Simulation summary

With G0W0 with spin-orbit coupling, we obtain for AuCs2F in Pmmm, no. 47 a theoretical bandgap energy of 2.80 eV.
With HSE06, we obtain for bismuth niobate in I4_1/amd, no. 141 a theoretical bandgap energy of 3.88 eV. Experiment gives BiNbO4 (phase not stated) a band gap of 2.6 eV.
Calculations on CeLi2Br6 in C2/m, no. 12 with HSE06 yield a theoretical bandgap energy of 2.23 eV.
With an optimally tuned hybrid with spin-orbit coupling, we obtain for SbB5As4O20 in I-4, no. 82 a theoretical bandgap energy of 7.41 eV.
Calculations on MgBa2P2 in Ibam, no. 72 with HSE06 yield a theoretical bandgap energy of 1.26 eV.
With HSE06, we obtain for magnesium tantalate in P4_2/mnm, no. 136 a theoretical bandgap energy of 4.46 eV. In experiments on it, the band gap is 4.28 eV (absorption edge in optical transmission).
With PBE0, we obtain for rock-salt RbF in Fm-3m a theoretical bandgap energy of 8.30 eV. When it is measured, the band gap is 10.3 eV.
With QSGW, we obtain for chalcopyrite copper aluminum diselenide in I-42d, no. 122 a theoretical bandgap energy of 2.92 eV. In the lab, it shows a band gap of 2.67 eV (295 K).
With r2SCAN+rVV10, we obtain for Ag2YLuS4 in Imm2, no. 44 a theoretical bandgap energy of 1.26 eV.
Calculations on Mg7SrP in I4mm, no. 107 with PBEsol yield a theoretical bandgap energy of 0.00 eV.
Calculations on CuPd2H3 in Imm2, no. 44 with r²SCAN yield a theoretical bandgap energy of 0.00 eV.
With r²SCAN, we obtain for zinc orthoborate in Pnnm, no. 58 a theoretical bandgap energy of 3.41 eV.
With DD-r2SCANH with spin-orbit coupling, we obtain for niobium oxynitride in I4_1md, no. 109 a theoretical bandgap energy of 2.21 eV. Experiment gives NbON (P21/c) a band gap of 2.1 eV (film).
With HSE06, we obtain for Zn4KP3 in R-3m, no. 166 a theoretical bandgap energy of 1.21 eV.
Calculations on LiInS2 in Pna21 with HSE06+D3 yield a theoretical bandgap energy of 3.47 eV. In the lab, LiInS2 (Pna21) shows a band gap of 3.57 eV (298 K).
Calculations on Ba5O6 in Cm, no. 8 with HSE06 yield a theoretical bandgap energy of 3.51 eV.
Calculations on sodium peroxide in P-62m, no. 189 with HSE06 yield a theoretical bandgap energy of 3.95 eV.
Calculations on NaSbSe2 in C2/c, no. 15 with HSE06 yield a theoretical bandgap energy of 1.07 eV. Experiment gives NaSbSe2 (Fm-3m) a band gap of 1.3 eV (298 K, approximate).
Calculations on silver tetraiodomercurate in I-42m, no. 121 with HSE06 yield a theoretical bandgap energy of 2.09 eV. When Ag2HgI4 (I-4) is measured, the band gap is 2.45 eV (nanostructure, diffuse reflectance).
Calculations on Rb2GeOS2 in C2/m, no. 12 with HSE06 yield a theoretical bandgap energy of 4.10 eV.
With HSE06, we obtain for ThSrO2Te in Cmcm, no. 63 a theoretical bandgap energy of 2.74 eV.
With HSE06, we obtain for RbKI2O6 in R3m, no. 160 a theoretical bandgap energy of 3.82 eV.
Calculations on Li2N2O5 in C2, no. 5 with HSE06 yield a theoretical bandgap energy of 4.15 eV.
Calculations on LiBiO2 in Ibam with an optimally tuned hybrid with spin-orbit coupling yield a theoretical bandgap energy of 3.70 eV.
With HSE06, we obtain for CaLiP in P4/nmm, no. 129 a theoretical bandgap energy of 1.78 eV.
With HSE06, we obtain for CsP2ON3 in Ima2, no. 46 a theoretical bandgap energy of 5.48 eV.
With HSE06, we obtain for BiCdO2I in I4mm a theoretical bandgap energy of 2.46 eV. Experimentally, BiCdO2I (alloy, I4/mmm) has a band gap of 2.52 eV (nanostructure, optical absorption edge).
Calculations on TaTiH7As4O18 in P1, no. 1 (start: r²SCAN) with GW (G0W0@r2SCAN) yield a theoretical bandgap energy of 6.33 eV.
With GW (G0W0@r2SCAN), we obtain for germanium monosulfide in P6_3mc, no. 186 a theoretical bandgap energy of 3.12 eV. Measurements on GeS (phase not stated) find a band gap of 1.65 eV (direct).
Calculations on Mn2Ba2SbAsF2 in P4/nmm, no. 129 with r²SCAN yield a theoretical bandgap energy of 1.00 eV.
With r2SCAN+rVV10, we obtain for BaAl2TeI6 in Cc a theoretical bandgap energy of 3.45 eV.
With r2SCAN+rVV10, we obtain for BeB2Te4 in I-4, no. 82 a theoretical bandgap energy of 1.11 eV.